Simulation summary

* FePt<sub>2</sub>Ni<sub>9</sub> (Cmmm): LDA net magnetic moment μ 0.75 μB/atom
* Zr<sub>2</sub>PtZn (P4mm): revPBE ΔE<sub>f</sub> -0.60 eV per atom
* Ge<sub>2</sub>Si<sub>3</sub> (C2/m): GFN1-xTB (tight binding) (remark: doubtful: the gap is so narrow that the bands may be inverted) harmonic mean of the directional hole effective masses 0.197 m_0
* ZrTa<sub>3</sub>Nb<sub>4</sub>N<sub>8</sub> (P3m1), at p = 9 GPa: PBE mean atomic volume 10.6 Å^3/atom
* LiSbS<sub>2</sub> (C2/c), +0.8% strain applied along the [010] axis: SevenNet-0 (machine-learned potential) mean atomic volume 21.8 Å^3/atom
* ZrTiGe<sub>2</sub> (Pmma), under biaxial strain of -1% in the (001) plane: MACE-MPA-0 (machine-learned potential) (remark: doubtful) mean atomic volume 17.6 Å^3/atom
* PtPdGeSi (P2<sub>1</sub>): PET-OMat-S (machine-learned potential) VRH shear modulus G 40.36 GPa, Young's modulus E in the Hill approximation 106.1 GPa, VRH Poisson's ratio 0.314, longitudinal sound velocity v<sub>l</sub> (polycrystalline) 3.838 km s⁻¹, S-wave velocity of the polycrystalline material 1.998 km s⁻¹, θ<sub>D</sub> from elastic constants 261.4 K
* cubic Pb<sub>2</sub>LuNbO<sub>6</sub>: SCAN (remark: doubtful) harmonic mean of the directional hole effective masses 1.655 m_0
* Ge2NBr (Pmn21): LDA compression modulus 35 GPa
* Zr<sub>5</sub>CuPb<sub>3</sub> (P6<sub>3</sub>/mcm), under biaxial strain of +0.5% in the (0001) plane: PBE ε<sub>⊥</sub> (normal to the (0001) plane) -0.269 %
* Ba<sub>2</sub>YInSe<sub>5</sub> (Cmc2<sub>1</sub>), under biaxial strain of -1% in the (001) plane: r²SCAN mean atomic volume 30.1 Å^3/atom; vs expt.: unstrained Ba2YInSe5 (Cmc21): volume 29.37 Å³/atom (153 K, diffraction)
* Sr<sub>2</sub>TiSnO<sub>6</sub> (I4/m), (100) in-plane biaxial strain of -4.5%, no out-of-plane cell relaxation: MACE-MPA-0 (machine-learned potential) E<sub>strain</sub> 70.61 meV/atom, average in-plane stress (σ<sub>xx</sub> + σ<sub>yy</sub>)/2 (tensile > 0) -21.99 GPa
* LaNbSe<sub>4</sub> (I4<sub>1</sub>/a), (001) in-plane biaxial strain of -3%, no out-of-plane cell relaxation: PBE mean nearest-neighbour (NN) spacing 2.510 Å, minimum first-shell coordination distance d<sub>min</sub> of Nb 2.406 Å, longest Nb–neighbour distance in the first coordination sphere 2.406 Å
* B2 CoFe (Pm-3m): PBEsol net magnetic moment μ 2.24 μB/atom; vs expt.: saturation moment per atom 2.42 μB (magnetization)
* Sr<sub>2</sub>HfTiO<sub>6</sub> (Pmm2): PBEsol mean atomic volume 13.0 Å^3/atom
* B1 ScSe: PET-OMat-S (machine-learned potential) compression modulus 81 GPa